Computed values

Pb3Si (space group P3m1); GGA-PBEsol; lowest optical phonon at the zone centre (negative if imaginary) 11.38 cm⁻¹
wurtzite InAs (space group P63mc), -1.5% biaxial strain in the (0001) plane; PET-OMAD-S (machine-learned potential); lowest optical phonon at the zone centre (negative if imaginary) 37.08 cm⁻¹
BiAs (space group R3m); DFT-LDA; lowest optical phonon at the zone centre (negative if imaginary) 89.17 cm⁻¹
Ta2NbN3 (space group R32), +1.6% biaxial strain in the (10-10) plane; SevenNet-l3i5 (machine-learned potential); lowest optical phonon at the zone centre (negative if imaginary) 141.1 cm⁻¹
Fe2CoNi2 (space group I4mm); MACE-MPA-0 (machine-learned potential); lowest optical phonon at the zone centre (negative if imaginary) 111.2 cm⁻¹
ordered Mg0.5Cd0.5S (space group R3m), -1% biaxial strain in the (0001) plane; GGA-PBEsol; lowest optical phonon at the zone centre (negative if imaginary) 56.34 cm⁻¹
Ca2AsCl (space group P3m1); PBE+D3; lowest optical phonon at the zone centre (negative if imaginary) 89.17 cm⁻¹
rorisite (CaFCl), +2.4% biaxial strain in the (100) plane; GGA-PBE; lowest optical phonon at the zone centre (negative if imaginary) 111.6 cm⁻¹; mean electronic relative permittivity 2.973; long-wavelength refractive index (mean over directions) 1.724; vs expt.: unstrained CaFCl (P4/nmm): refractive index 1.635 (at 589 nm, along c)
AlB2-type TiB2 (space group P6/mmm), +2.25% shear strain between [0001] and [1-100]; GGA-PBEsol; lowest optical phonon at the zone centre (negative if imaginary) 503.7 cm⁻¹
ZnO, -3% biaxial strain in the (0001) plane; GGA-PBEsol; lowest optical phonon at the zone centre (negative if imaginary) 79.07 cm⁻¹
GaAlNP (space group P3m1), +3% uniaxial strain along [0001], other dimensions held; PET-OMat-S (machine-learned potential); lowest optical phonon at the zone centre (negative if imaginary) 128.6 cm⁻¹
ordered Mg0.5Zn0.5O (space group P4/mmm); rigid-ion Morse (force field); lowest optical phonon at the zone centre (negative if imaginary) 202.3 cm⁻¹
InBNSb (space group P3m1), +2.4% biaxial strain in the (0001) plane, other dimensions held; GGA-PBEsol; lowest optical phonon at the zone centre (negative if imaginary) 61.69 cm⁻¹
MnCoPd3Ni3 (space group Pmm2); SevenNet-l3i5 (machine-learned potential); lowest optical phonon at the zone centre (negative if imaginary) 91.98 cm⁻¹
Fe6PtNi (space group P-6m2); MACE-MPA-0 (machine-learned potential); lowest optical phonon at the zone centre (negative if imaginary) 70.00 cm⁻¹
TiO2 (space group P3221), -1.6% biaxial strain in the (0001) plane; GGA-PBE; lowest optical phonon at the zone centre (negative if imaginary) -28.11 cm⁻¹
WReS6 (space group P4/m); MACE-MPA-0 (machine-learned potential); lowest optical phonon at the zone centre (negative if imaginary) -110.0 cm⁻¹
CoIn2TiN4 (space group P-6m2); PET-OMat-S (machine-learned potential); lowest optical phonon at the zone centre (negative if imaginary) 47.81 cm⁻¹
wurtzite CuCl (space group P63mc), -1.6% uniaxial strain along [1-100]; revPBE; lowest optical phonon at the zone centre (negative if imaginary) 27.31 cm⁻¹
CsCuI3 (space group P63/mmc); GGA-PBE; lowest optical phonon at the zone centre (negative if imaginary) -32.39 cm⁻¹
VMn3O8 (space group Pmmm); MACE-MPA-0 (machine-learned potential); lowest optical phonon at the zone centre (negative if imaginary) -53.15 cm⁻¹
Sr4WFe3O12 (space group P4/mmm); MACE-MPA-0 (machine-learned potential); lowest optical phonon at the zone centre (negative if imaginary) -135.7 cm⁻¹
tetragonal BiOCl (space group P4/nmm); MACE-MPA-0+D3(BJ) (machine-learned potential); lowest optical phonon at the zone centre (negative if imaginary) 68.36 cm⁻¹
NaO4I (space group I41/a), -2.4% uniaxial strain along [110]; CHGNet 0.3.0 (machine-learned potential); lowest optical phonon at the zone centre (negative if imaginary) 83.45 cm⁻¹